DFT results

rVV10 run on PdAuIn in Imma, #74 (remark: doubtful: it includes the strain energy of another functional's geometry) finished: E_f = -0.23 eV atom⁻¹
DFT-r2SCAN run on PtBiTe in Pmn2_1, #31, +1.6% uniaxial strain along [001] finished: wavenumber of the lowest-lying optical phonon at the Brillouin zone centre (negative if imaginary) = 54.25 1/cm
rVV10 run on 3R-TaS2, +2% biaxial strain in the (0001) plane (remark: without LO-TO splitting) finished: maximum zone-center phonon frequency (no LO-TO splitting) = 379 1/cm [observed: unstrained TaS2 (2H, P63/mmc): highest zone-centre phonon = 400 cm⁻¹ (Raman spectroscopy)]
DFT-r2SCAN run on KLaS2 in P63/mmc finished: harmonic mean of the directional hole effective masses = 1.553 m_e
DFT-PBEsol run on PdAu7 in Fm-3m finished: cell volume per atom = 16.7 Å³/atom
DFT-HSE06 run on Ga3Al2P3As2 in Imm2 finished: E_f = -0.57 eV atom⁻¹
DFT-PBEsol run on Y3Pt2CuAl3 in P-62m, #189 finished: cell volume per atom = 19.0 Å³/atom
DFT-HSE06 run on ZnCdAlGa3O8 in P-1, #2 finished: cell volume per atom = 10.6 Å³/atom